costibite cobalt antimony sulfide by HSE12s (remark: doubtful) → calculated band gap 0.86 eV [experiment: CoSbS (pararammelsbergite type, Pbca): band gap = 0.5 eV (thermal gap, from data above 600 K, resistivity vs temperature)]
At₆Cs₂KRb₃ (Cm) by PBE0 → calculated band gap 4.57 eV
GeSiZr₄ (Imma) by DFT-r2SCAN → calculated band gap 0.00 eV
Hg₅SSe₃Te (R3m) by B1WC → calculated band gap 0.00 eV
hexagonal diamond Si (P63/mmc), -0.75% biaxial strain in the (0001) plane by DFT-HSE06 → calculated band gap 1.00 eV [experiment: unstrained Si (4-layer polytype, P63/mmc): band gap = 1.2 eV (optical transmission)]
SiC (P-6m2), +0.5% uniaxial strain along [11-20] by vdW-DF3-opt1 → calculated band gap 1.53 eV [experiment: unstrained SiC (α (mainly 6H), P63mc): band gap = 2.86 eV (298 K)]
Sb₂SiZn (I4̄2d) by DFT-HSE06 → calculated band gap 1.16 eV
Hg4STe3 (Cm), on the lattice of Cd4STe3 by r2SCAN+SOC → calculated band gap 0.00 eV